DFT results

According to GW (G₀W₀@r2SCAN), a neutral Ge-on-Pb antisite defect (Ge_Pb) in Li2PbGeS3Se (Cm) (32-atom cell) has a calculated largest energy gap near the Fermi level of 2.776 eV and a calculated electronic gap between occupied and empty levels of 2.776 eV.
According to r2SCAN+rVV10, Sb substituting for Si (site 2 of 3) in GeSi7 (I-42m) (1 in 28) has a calculated largest energy gap near the Fermi level of 0.631 eV and a calculated electronic gap between occupied and empty levels of 0.000 eV.
According to DD-RSH-CAM, Hg substituting for In (site 1 of 2) in MgIn2Se4 (I-4) (1 in 10) has a calculated largest energy gap near the Fermi level of 1.921 eV, a total magnetic moment per cell of 1 Bohr magnetons and a maximum local spin moment of 0.123 Bohr magnetons.
At the HSE06 level, a neutral Mg-on-Mn antisite defect (Mg_Mn) (site 1 of 2) in MgMn2P2O8F2 (P1) (30-atom cell) shows a calculated largest energy gap near the Fermi level of 2.522 eV, a calculated electronic gap between occupied and empty levels of 2.522 eV, a total magnetic moment per cell of 11 Bohr magnetons and a maximum local spin moment of 3.462 Bohr magnetons.
According to HISS, a Zn atom occupying a Cd lattice site (Zn_Cd) in CdHgSeTe (P-4m2) (1 in 8) has a calculated largest energy gap near the Fermi level of 0.852 eV and a calculated electronic gap between occupied and empty levels of 0.852 eV.
According to PBEsol, Cu2CdGeTe4 (I-42m) has a calculated largest energy gap near the Fermi level of 0.295 eV and a calculated electronic gap between occupied and empty levels of 0.000 eV.
At the r2SCAN level, an O atom occupying a N lattice site (O_N) (site 2 of 4) in Sc7GaN8 (C2/m) (1 in 24) shows a calculated largest energy gap near the Fermi level of 0.709 eV and a calculated electronic gap between occupied and empty levels of 0.000 eV.
At the HSE06 level, an I atom occupying a Se lattice site (I_Se) in TiSn3S6Se2 (C2) (1 in 4) shows a calculated largest energy gap near the Fermi level of 0.994 eV and a calculated electronic gap between occupied and empty levels of 0.000 eV.
At the r2SCAN+D3(BJ) level, Se substituting for Cl in Y2H2ClI3 (P3m1) (1 in 4) (remark: doubtful: the moment doesn't fit the electron count, so bands are partly filled on this k-mesh) shows a calculated largest energy gap near the Fermi level of 3.049 eV and a calculated electronic gap between occupied and empty levels of 0.000 eV.
According to optB86b-vdW, thortveitite (Sc2Si2O7) (C2/m) has a calculated largest energy gap near the Fermi level of 4.377 eV and a calculated electronic gap between occupied and empty levels of 4.377 eV.
At the r2SCAN+rVV10 level, a Sb atom occupying a Hf lattice site (Sb_Hf) in cubic trihafnium tetranitride (I-43d) (1 in 12) shows a calculated largest energy gap near the Fermi level of 0.429 eV and a calculated electronic gap between occupied and empty levels of 0.000 eV. As measured, undoped Hf3N4 (cubic Th3P4 type, I-43d) has a band gap of 1.8 eV (nearly direct; spectroscopy combined with theory, soft X-ray spectroscopy).
According to HSE06, Cd2Hg2ZnS5 (I-4m2) has a calculated largest energy gap near the Fermi level of 1.526 eV and a calculated electronic gap between occupied and empty levels of 1.526 eV.
According to DSH, a neutral Hg-on-Te antisite defect (Hg_Te) (next to 1 Cd, 1 Hg and 2 Zn) in Cd2HgZnTe4 (Pm) (32-atom cell) has a calculated largest energy gap near the Fermi level of 1.351 eV and a calculated electronic gap between occupied and empty levels of 1.351 eV.
At the r2SCAN level, a neutral Zn vacancy (V_Zn) (4-fold site) in CdSn3Zn2O6 (Pm) (24-atom cell) shows a calculated largest energy gap near the Fermi level of 0.823 eV and a calculated electronic gap between occupied and empty levels of 0.823 eV.
At the DD-RSH-CAM level, Cd4SSe3 (Pmm2) shows a calculated largest energy gap near the Fermi level of 1.971 eV and a calculated electronic gap between occupied and empty levels of 1.971 eV.
At the HISS level, Ruddlesden–Popper Sr3Ti2O7 shows a calculated largest energy gap near the Fermi level of 4.197 eV and a calculated electronic gap between occupied and empty levels of 4.197 eV. In the lab, it shows a band gap of 3.22 eV (powder, photoelectrochemical photocurrent spectrum).
According to rVV10, a neutral Se vacancy (V_Se) (site 2 of 2) in ZrSe2Br2 (C2/m) (30-atom cell) has a calculated largest energy gap near the Fermi level of 1.071 eV and a calculated electronic gap between occupied and empty levels of 1.071 eV.
At the DD-r2SCANH level, a neutral Sn vacancy (V_Sn) in Y2MnSnO6 (R3) (40-atom cell) shows a calculated largest energy gap near the Fermi level of 2.470 eV, a calculated electronic gap between occupied and empty levels of 0.000 eV, a total magnetic moment per cell of 16 Bohr magnetons and a maximum local spin moment of 4.267 Bohr magnetons.
According to r2SCAN+rVV10, a neutral H interstitial (H_i) in CdCrF6 (R-3) (32-atom cell) has a calculated largest energy gap near the Fermi level of 1.548 eV and a calculated electronic gap between occupied and empty levels of 0.000 eV.
At the HSE06+D3(BJ) level, a neutral Xe interstitial (Xe_i) in I (elemental iodine) (P2/c) (32-atom cell) shows a calculated largest energy gap near the Fermi level of 1.061 eV and a calculated electronic gap between occupied and empty levels of 1.061 eV. In experiments on undoped I (Cmce), the band gap is 1.35 eV (electrical and photoconductivity measurements).
According to r2SCANh, Li2HgSnTe4 (I-42m) has a calculated largest energy gap near the Fermi level of 1.312 eV and a calculated electronic gap between occupied and empty levels of 1.312 eV.
According to r2SCAN0+SOC, a Pb atom occupying a Si lattice site (Pb_Si) (site 5 of 6) in Si3Ge2Sn (Pm) (1 in 12) has a calculated largest energy gap near the Fermi level of 1.167 eV and a calculated electronic gap between occupied and empty levels of 1.167 eV.
According to GW (G₀W₀@r2SCAN), a neutral O vacancy (V_O) (next to 1 Ga, 1 Sb and 1 Ta) in Ga2TaSbO8 (Cmmm) (24-atom cell) has a calculated largest energy gap near the Fermi level of 3.224 eV and a calculated electronic gap between occupied and empty levels of 3.224 eV.
At the HSE06 level, a Sn atom occupying a Ga lattice site (Sn_Ga) (site 2 of 2) in Ga2AlB2As5 (R3m) (1 in 6) shows a calculated largest energy gap near the Fermi level of 0.637 eV and a calculated electronic gap between occupied and empty levels of 0.000 eV.